Computed values

r2SCAN+rVV10 predicts that NaSbSe2 (No. 13) has a volume of 26.5 Å³/atom.
r2SCAN gives Sc2Pt3Si2 (Pbam) a volume of 16.0 Å³/atom. Measurements on it find a volume of 15.87 Å³/atom (298 K, diffraction).